Simulation summary

H2FeO2, two-dimensional (2D) nanosheet, strained +1% along both in-plane axes; DFT (r2SCAN); separation of the outermost nuclei along the surface normal 3.938 Å; minimum first-shell distance around Fe 2.135 Å; d_max from Fe to its first coordination shell 2.135 Å
Al2B4N5As (Amm2); HSE06@PBE; calculated direct band gap 1.412 eV
LuNbO4 (P-4m2); MS2; calculated direct band gap 2.189 eV
CoCuIn (P3m1); DFT-PBEsol; heat of formation 0.3 eV per atom
lutetium tantalate (I4_1/amd); DFT-PBE (remark: doubtful: it includes the strain energy of another functional's geometry); heat of formation -3.0 eV per atom
SrAl2SnO6 (R32); SevenNet-l3i5 (machine-learned potential); lowest ω_opt(Γ) (< 0 if imaginary) -215.8 cm⁻¹
MgZn3O4 (Pm); rigid-ion Morse (force field); configurational energy (Pc ordering taken as zero) 0.241 meV atom⁻¹
cubic Laves phase MgZn2, input symmetry: R32, No. 155; DFT-PBEsol; DOS within ~0.2 eV of EF 0.227 states/eV per atom
cubic lanthanum aluminate, -0.8% isotropic strain within the (001) plane; GW (G₀W₀@PBE); calculated direct band gap 4.881 eV [measured: unstrained LaAlO3 (perovskite, R-3c): band gap = 5.6 eV]
In4P2NSb (R3m), +1% biaxial strain in the (0001) plane, other dimensions held; WC; DOS within ~0.2 eV of EF 0.128 states/eV per atom; strain energy Es 2.231 meV atom⁻¹; direction-averaged in-plane stress σip (positive for tension) 1.336 GPa
Co2PAs2Cl (P2_1); DFT-PBE (remark: doubtful: the average over energy may be far from the value at the Fermi level itself, and can even change the other way); DOS within ~0.4 eV of EF 0.338 states/eV per atom
Cu2WS2Se2 (Fmm2), external pressure of 6 GPa; PBE+D3(BJ); average volume per atom 19 Å³ per atom
orthorhombic zinc monoantimonide (Pbca), -2% strain applied along the [100] axis; DFT (r2SCAN); strain energy Es 2.587 meV atom⁻¹; σ (uniaxial, tension positive) -1.714 GPa
HfMoO5 (Pm); PBE0@PBE; calculated band gap Eg 2.9 eV
fluorite-type cobalt disilicide (Fm-3m), -4.5% isotropic strain within the (001) plane; GFN1-xTB (tight binding); average volume per atom 13 Å³ per atom [measured: unstrained CoSi2 (Fm-3m): volume = 12.87 Å³/atom (diffraction)]
indium arsenide, -3% isotropic strain within the (001) plane; GFN1-xTB (tight binding); strain energy Es 7.204 meV atom⁻¹; direction-averaged in-plane stress σip (positive for tension) -1.415 GPa
ZnNi3O4 (R-3m), (0001) biaxial strain, ε∥ = +2%, ε⊥ = 0; mBJ; highest spin moment of any atom 1.740 Bohr magnetons
zinc blende germanium carbide (F-43m), -2% isotropic strain within the (001) plane; DFT (r2SCAN); average volume per atom 12 Å³ per atom
CoAl3 (P4/mmm); MACE-MPA-0 (machine-learned potential); lowest ω_opt(Γ) (< 0 if imaginary) 104.1 cm⁻¹
SnWO5 (Pm), +1.5% isotropic strain within the (001) plane; HSE06@PBE; calculated direct band gap 2.621 eV
2H-tin disulfide (P-3m1); GLLB-SC; calculated band gap Eg 2.3 eV [measured: band gap = 2.3 eV (hexagonal)]
Ti2VCN2 (P-3m1), -0.8% strain applied along the [0001] axis; DFT-PBE (remark: doubtful); average volume per atom 9 Å³ per atom
Cd2HgS3 (Imm2); MACE-MPA-0+D3(BJ) (machine-learned potential) (remark: without LO-TO splitting); ω_max(Γ) 277 cm⁻¹
WPbO4 (Pnna); DFT-PBEsol; heat of formation -1.9 eV per atom [measured: WPbO4 (tetragonal, I41/a): formation enthalpy = -1121 kJ/mol]
ordered Si0.5Ge0.25Sn0.25 (Pmm2), (001) biaxial strain, ε∥ = -2.4%, ε⊥ = 0; PBE0; calculated band gap Eg 1.1 eV
RuCoNi2Si8 (Cmmm), at 12 GPa; revPBE; calculated band gap Eg 0.0 eV
ordered Mg0.2Zn0.8S (R3m); MACE-MPA-0+D3(BJ) (machine-learned potential); elastic stiffness coefficient c44 20.66 GPa
CdPbSSe (R3m); PET-MAD-S 1.6 (machine-learned potential) (remark: without LO-TO splitting); ω_max(Γ) 207 cm⁻¹
TiVO4 (P-42_1m); DFT-PBEsol; net magnetization 0.2 μB per atom
In2PAs (P-4m2); DFT (r2SCAN); average volume per atom 27 Å³ per atom
Mg3Al4 (C2/m), (001) biaxial strain, ε∥ = +2%, ε⊥ = 0; DFT (LDA); mean nearest-neighbor separation 2.927 Å; minimum first-shell distance around Al 2.910 Å; d_max from Al to its first coordination shell 3.188 Å
Zr2PtCu (P4/mmm); PBEsol+SOC; DOS within ~0.2 eV of EF 0.892 states/eV per atom; mean Fermi velocity ⟨vF⟩ 3.642 10⁵ m/s